First-principles data

Q: What does DFT-r2SCAN give for Zn2(BO3)(OH) (P21)?
A: The formation energy from the elements is -1.84 eV per atom.
Measurements on it find a formation enthalpy of -3030 kJ/mol for Zn4B2H2O8 (powder, solution calorimetry in hydrochloric acid).

Q: What does r2SCAN+rVV10 give for Fr₂SnAs₂ (Ibam, no. 72)?
A: The formation energy from the elements is -0.55 eV per atom.

Q: What does r2SCAN+rVV10 give for 1T-TiTe2 (P-3m1)?
A: The formation energy from the elements is -0.83 eV per atom.
As measured, it has a formation enthalpy of -50.9 kcal/mol, or -0.736 eV/atom.

Task: estimate the DFT-r2SCAN result for copper(II) metaphosphate (C2/c, no. 15).
Answer: formation energy from the elements -1.95 eV per atom

Task: estimate the DFT-r2SCAN result for LiLa(CN₂)₂ (P2₁/m, no. 11).
Answer: formation energy from the elements -0.86 eV per atom

Task: estimate the DFT-r2SCAN result for Zr₅Al₃C (P6₃/mcm, no. 193).
Answer: formation energy from the elements -0.57 eV per atom

Task: estimate the r2SCAN+rVV10 result for (H₃O)I·H₂O (Pmc2₁, no. 26).
Answer: formation energy from the elements -0.84 eV per atom

Q: What does DFT-r2SCAN give for URhB₄ (Cmmm, no. 65)?
A: The formation energy from the elements is -0.55 eV per atom.

Q: What does DFT-r2SCAN give for CaEuOTe (P4/nmm)?
A: The formation energy from the elements is -2.53 eV per atom.

Q: What does DFT-r2SCAN give for TiMn₃P₂ (Pmn2₁, no. 31)?
A: The formation energy from the elements is -0.79 eV per atom.

Q: What does DFT-HSE06 give for LiLa₂TaO₆ (R3̄, no. 148)?
A: The formation energy from the elements is -3.21 eV per atom.

Q: What does DFT-PBE give for Lu6O7S2 (Pm)?
A: The formation energy from the elements is -3.18 eV per atom.

Q: What does r2SCAN+rVV10 give for KCu₃Se₃ (Fmmm, no. 69)?
A: The formation energy from the elements is -0.50 eV per atom.

Q: What does r2SCAN+rVV10 give for Be₂(BO₃)Br (R32, no. 155)?
A: The formation energy from the elements is -2.51 eV per atom.

Task: estimate the DFT-r2SCAN result for Ba₃Bi₂O₆ (I4/mmm, no. 139).
Answer: formation energy from the elements -2.18 eV per atom

Task: estimate the r2SCAN+U result for LiFeO2 (I-42d).
Answer: formation energy from the elements -1.93 eV per atom
When LiFeO2 (alloy, Fm-3m) is measured, the formation enthalpy is -750.7 kJ/mol, or -1.945 eV/atom (solution calorimetry).

Task: estimate the DFT-HSE06 result for BaMn₂N₂ (I4/mmm, no. 139).
Answer: formation energy from the elements -0.49 eV per atom

Task: estimate the DFT-r2SCAN result for Bi₆O₁₁ (C2, no. 5) (ISPIN = 1).
Answer: formation energy from the elements -1.08 eV per atom

Task: estimate the DFT-HSE06 result for LiCuTe (P4/nmm, no. 129).
Answer: formation energy from the elements -0.69 eV per atom

Task: estimate the r2SCAN+rVV10 result for La₂BrCl₂ (C2/m, no. 12).
Answer: formation energy from the elements -2.12 eV per atom

Q: What does DFT-PBE give for RbMnF₄ (C2/m, no. 12)?
A: The formation energy from the elements is -2.60 eV per atom.

Task: estimate the r2SCAN+rVV10 result for cubic double perovskite Ba₂AgIO₆.
Answer: formation energy from the elements -1.73 eV per atom

Q: What does r2SCAN+rVV10 give for RbAg₂NbS₄ (Ama2, no. 40)?
A: The formation energy from the elements is -0.86 eV per atom.

Task: estimate the DFT-r2SCAN result for NaSbSe₂ (P1̄, no. 2).
Answer: formation energy from the elements -0.73 eV per atom

Task: estimate the DFT-r2SCAN result for MoRuP (P-62m).
Answer: formation energy from the elements -0.52 eV per atom

Q: What does r2SCAN+rVV10 give for Hf₃Ni₃Sb₄ (Amm2, no. 38)?
A: The formation energy from the elements is -0.63 eV per atom.

Task: estimate the DFT-r2SCAN result for LaIrSi₃ (I4mm, no. 107).
Answer: formation energy from the elements -0.89 eV per atom

Q: What does DFT-PBE give for MnBO₃ (C2/c, no. 15)?
A: The formation energy from the elements is -1.98 eV per atom.

Q: What does DFT-PBE give for chalcopyrite AGSe (I4̄2d, no. 122)?
A: The formation energy from the elements is -0.45 eV per atom.
Measurements on AgGaSe2 (I-42d) find a formation enthalpy of -239.4 kJ/mol, or -0.6203 eV/atom (298 K, EMF).

Q: What does r2SCAN+rVV10 give for Ti₇C₄O₆ (R3̄m, no. 166)?
A: The formation energy from the elements is -2.13 eV per atom.

Task: estimate the DFT-r2SCAN result for europium difluoride (P6̄2m, no. 189).
Answer: formation energy from the elements -4.08 eV per atom
As measured, EuF2 (Fm-3m) has a formation enthalpy of -1188 kJ/mol (298 K, Knudsen effusion with gas dissociation energy).

Q: What does DFT-PBE give for GdMnBr (P-3m1)?
A: The formation energy from the elements is -0.87 eV per atom.